First-principles data

| formula | space group | system | method | remark | result | experimental value |
|---|---|---|---|---|---|---|
| CdZn2In2O6 | R3m | - | GGA-PBEsol | doubtful: the gap is so narrow that the bands may be inverted | CBM effective mass 0.09 m_0 | - |
| CdZnSeTe | Pmm2, #25 | under biaxial strain of -1.6% in the (100) plane | B3LYP | - | calculated minimum vertical band gap 1.794 eV | - |
| ilmenite-type cadmium titanium oxide | - | under biaxial strain of -1% in the (0001) plane | GGA-PBEsol | - | strain energy E<sub>s</sub> 2.723 meV/atom; average of the two in-plane principal stresses (tension taken as positive) -3.412 GPa | - |
| MgAgAs-type LuAuSn | - | at 3 GPa | PW91 | - | average volume per atom 23.8 A^3/atom | LuAuSn (F-43m) at ambient pressure: volume 23.58 Å³/atom (diffraction) |
| eta2-AlCu | - | under biaxial strain of +1.2% in the (001) plane | PW91 | - | electronic density of states near the Fermi level (within about 0.2 eV) 0.204 states/eV per atom | - |
| c-boron phosphide | - | under uniaxial strain of -1.5% in the [111] direction | GGA-PBE | - | unit-cell edge length a 4.530 angstrom; D<sub>calc</sub> 2.986 g/cm3; mean NN distance 1.948 angstrom; smallest first-neighbour distance of boron 1.948 angstrom; longest B bond length in the first coordination shell 1.966 angstrom; mean ε<sub>trans</sub> 0.138 % | unstrained BP (F-43m): a = 4.538 Å; unstrained BP (sphalerite, F-43m): density 2.9 g/cm³ (low-temperature form) |
| InAl3O6 | Cm | - | GGA-PBE | without LO-TO splitting | maximum zone-center phonon frequency (no LO-TO splitting) 781 cm^-1 | - |
| Ge<sub>5</sub>Si<sub>3</sub> | P3m1, #156 | at 2 GPa | GGA-PBE | - | average volume per atom 21.9 A^3/atom | - |